L10 MnPd: theory against experiment

Lattice constant c. Measurements give 3.585 Å (diffraction). Calculations give 3.657 Å with DFT-PBE and 3.558 Å with DFT (r2SCAN).

Lattice constant a. Experiment gives 2.877 Å (diffraction). Calculations give 2.846 Å with DFT-PBE and 2.892 Å with DFT (r2SCAN).

Volume. In the lab it is 14.84 Å³/atom (diffraction). Calculations give 15.48 Å³/atom with hybrid DFT (HSE06), 13.55 Å³/atom with DFT (LDA), 15.21 Å³/atom with PET-OMat-S (machine-learned potential), 15.7 Å³/atom with HISS, 14.54 Å³/atom with r2SCAN+rVV10, 14.11 Å³/atom with WC, 14.94 Å³/atom with HSEsol, 14.84 Å³/atom with rSCAN, 14.77 Å³/atom with DFT-PBE, 13.96 Å³/atom with DFT-PBEsol, 14.7 Å³/atom with MS-PBEl, 14.4 Å³/atom with TM, 13.79 Å³/atom with SOGGA and 14.73 Å³/atom with DFT (r2SCAN).